Crystal & Space group & Case & Method & Remark & Result & observed \\
\hline
CuIrMg4 & #97 & - & PET-OMAD-S (machine-learned potential) & - & minimum optical phonon frequency ω_min at the Γ point (imaginary modes negative) 102.2 cm⁻¹ & - \\
Zn2Cd3Se3Te2 & #8 & - & r2SCAN meta-GGA & - & CBM effective mass 0.10 m_e & - \\
Ga3In2P3As2 & #160 & (11-20) biaxial strain, ε = +0.5% & DFT (PBEsol) & without LO-TO splitting & top zone-centre optical mode 357 cm⁻¹ & - \\
TlLaOSe2 & #39 & - & DFT (PBEsol) & - & formation energy -1.63 eV/atom & - \\
AlZn2Y & #166 & fixed YPd2Al cell & HSEsol & - & electronic DOS in a window of about ±0.2 eV centered on the Fermi energy 0.369 states/eV per atom; Fermi velocity averaged over the Fermi surface 7.247 10⁵ m/s & - \\
barium aluminum niobate (Ba2AlNbO6) & #225 & - & HSE06 hybrid DFT & - & computed direct gap E_g,dir 4.601 eV; modulus of rigidity (Hill average) 104.0 GPa; Young's modulus E in the Hill approximation 260.7 GPa; elastic stiffness coefficient c11 267.1 GPa; elastic stiffness coefficient c12 130.6 GPa; elastic stiffness coefficient c44 137.9 GPa & - \\
MoW3Se8 & #187 & (0001) biaxial strain, ε = -2.4% & r2SCAN+rVV10 & - & average volume per atom 19.9 Å3/atom & - \\
UNI & #129 & - & rVV10 & - & minimum optical phonon frequency ω_min at the Γ point (imaginary modes negative) 57.74 cm⁻¹ & - \\
orthorhombic silicon(IV) sulfide & - & uniaxial strain ε = -1.5% along [100] & DFT-LDA & doubtful: it relaxed to a cell whose proportions differ from the given one's by over 8% & average volume per atom 22.5 Å3/atom & unstrained SiS2 (Ibam): volume 24.96 Å³/atom (diffraction) \\
KHI2 & #194 & - & DFT (PBEsol) & - & total (electronic + ionic) dielectric constant 7.7 & - \\
MnV2 & #139 & - & HISS & without LO-TO splitting & top zone-centre optical mode 426 cm⁻¹ & - \\
ScLaS2 & #166 & fixed LaYS2 cell & SOGGA & - & electronic DOS in a window of about ±0.2 eV centered on the Fermi energy 0.604 states/eV per atom; Fermi velocity averaged over the Fermi surface 5.177 10⁵ m/s; ħω_p (directional average) 4.929 eV; intraband plasma frequency ω_p (E ∥ ab) 4.691 eV; Drude ħω_p (c-axis component) 5.375 eV; direction-averaged ρλ 13.43 10⁻¹⁶ Ω m² & - \\
GaPdMg & #107 & - & HSEsol & - & computed band-gap energy 0.00 eV & - \\
Nb4Si3GeS4 & #121 & - & MVS & - & electronic DOS in a window of about ±0.4 eV centered on the Fermi energy 0.428 states/eV per atom & - \\
Al4AuRu3 & #47 & - & r2SCAN meta-GGA & - & lattice parameter a 3.089 Å; b-axis length 4.199 Å; cell parameter along the c axis 8.474 Å; density 9.189 g cm⁻³; average nearest-neighbor distance 2.546 Å & - \\
PtRb2S2 & #71 & - & HSE06 hybrid DFT & - & computed direct gap E_g,dir 3.040 eV & - \\
Al4P2AsSb & #38 & - & r2SCAN meta-GGA & without LO-TO splitting & top zone-centre optical mode 418 cm⁻¹ & - \\
Ag2MgSc3 & #123 & - & HSE06 hybrid DFT & - & formation energy -0.21 eV/atom & - \\
Rb3KSe2 & P-4m2 & - & DFT (PBEsol) & - & average volume per atom 40.5 Å3/atom & - \\
Ga6P2As3Sb & #115 & (001) biaxial strain, ε = +2% & SevenNet-0 (machine-learned potential) & - & E_strain 4.889 meV/atom; average of the two in-plane principal stresses (tension taken as positive) 1.649 GPa & - \\
NaAu & Fm-3m & - & LC-ωPBE & without LO-TO splitting & top zone-centre optical mode 146 cm⁻¹ & - \\
cobalt zirconium hexafluoride (CoZrF6) & #148 & at a pressure of 3 GPa & r2SCAN meta-GGA & - & largest atomic spin magnetic moment 2.697 Bohr magnetons & - \\
In3AgAs2Te2 & #115 & - & DFT-LDA & without LO-TO splitting & top zone-centre optical mode 212 cm⁻¹ & - \\
Tl2AlGaS4 & I-42m & - & r2SCAN meta-GGA & - & density 5.252 g cm⁻³; average nearest-neighbor distance 2.463 Å; lattice parameter a 8.139 Å; cell parameter along the c axis 6.049 Å; average distance from the Tl site to its 6 nearest neighbors 3.078 Å & - \\